{"formula": "CuCoAl2", "sg": "No. 225", "xc": "r²SCAN", "remark": "without LO-TO splitting", "highest Γ-point phonon frequency [cm^-1]": 337}
{"formula": "TiMoS2Se2", "sg": "No. 6", "case": "using the WMoS2Se2 cell parameters", "xc": "optB88-vdW", "DOS within ~0.2 eV of E_F [states/eV per atom]": 0.643}
{"formula": "CdPbSeTe", "sg": "No. 156", "xc": "RPBE", "remark": "without LO-TO splitting", "highest Γ-point phonon frequency [cm^-1]": 152}
{"formula": "Ge", "sg": "Pm-3m", "case": "at 10 GPa", "xc": "GFN1-xTB (tight binding)", "volume per atom [Å³ per atom]": 18.2, "lab value": "Ge (Fd-3m) at ambient pressure: volume 22.63 Å³/atom (diffraction)"}
{"formula": "GeInGa3Te7", "sg": "No. 156", "xc": "r2SCAN+rVV10", "mass per unit volume [g/cm³]": 6.373, "mean nearest-neighbour distance [Å]": 2.808, "unit-cell edge length a [Å]": 4.072, "unit cell dimension c [Å]": 23.40, "average In-site bond length (6 nearest neighbors) [Å]": 2.963}
{"formula": "ordered HfSn0.5Si0.5O4", "sg": "No. 119", "xc": "HSE06@PBE", "calculated minimum direct band gap [eV]": 5.138}
{"formula": "ordered Sr0.5Ba0.5HfO3", "sg": "No. 123", "case": "uniaxially strained by -1.5% along [110]", "xc": "HSE06@PBE", "calculated electronic band gap [eV]": 5.40}
{"formula": "Rb2InCuCl6", "sg": "Fm-3m", "xc": "vdW-DF-C09", "DOS within ~0.2 eV of E_F [states/eV per atom]": 0.165}
{"formula": "Sr3SiSe", "sg": "No. 156", "case": "at p = 2 GPa", "xc": "GGA-PBE", "unit-cell edge length a [Å]": 4.893, "unit cell dimension c [Å]": 7.817, "mass per unit volume [g/cm³]": 3.790, "mean nearest-neighbour distance [Å]": 3.099, "shortest Sr–neighbor distance in the first coordination shell [Å]": 2.893, "distance from Sr to its farthest first-shell neighbor [Å]": 3.748}
{"formula": "CoNiGeSi", "sg": "No. 11", "case": "under biaxial strain of -1.5% in the (001) plane", "xc": "GGA-PBEsol", "remark": "doubtful: the average over energy may be far from the value at the Fermi level itself, and can even change the other way", "DOS within ~0.2 eV of E_F [states/eV per atom]": 0.378}
{"formula": "HfZrAs2P2", "sg": "Pm", "xc": "SCAN", "DOS within ~0.4 eV of E_F [states/eV per atom]": 0.151}
{"formula": "ordered Sn0.375Ge0.625", "sg": "No. 6", "case": "under biaxial strain of +0.5% in the (001) plane", "xc": "GFN1-xTB (tight binding)", "volume per atom [Å³ per atom]": 27.4}
{"formula": "BaSrTi2O6", "sg": "I4mm", "xc": "GGA-PBEsol", "calculated minimum direct band gap [eV]": 1.831, "lab value": "BaSrTi2O6 (alloy, Pm-3m): smallest direct gap 3.96 eV (film, optical transmittance)"}
{"formula": "Si3H", "case": "ultrathin sheet, biaxially strained in plane by -1%", "xc": "DFT-LDA", "remark": "without LO-TO splitting", "highest Γ-point phonon frequency [cm^-1]": 2103}
{"formula": "K2CdSe2O6", "sg": "No. 166", "case": "under biaxial strain of +1% in the (0001) plane", "xc": "GGA-PBE", "(0001) out-of-plane strain [%]": -0.650}
{"formula": "wurtzite BP", "case": "+1% (0001) biaxial strain, out-of-plane dimension fixed", "xc": "SCAN", "lowest optical phonon frequency at Γ (imaginary shown as negative) [cm^-1]": 222.3}